DFT results

r²SCAN gives CsAgI2 (C2/c) a bulk modulus of 11 GPa.

In experiments on HfO2 (P21/c), the smallest direct gap is 5.61 eV (monoclinic, powder, 300 K, diffuse reflectance). HSE06 predicts that baddeleyite-type hafnium oxide has a calculated least direct gap of 5.77 eV.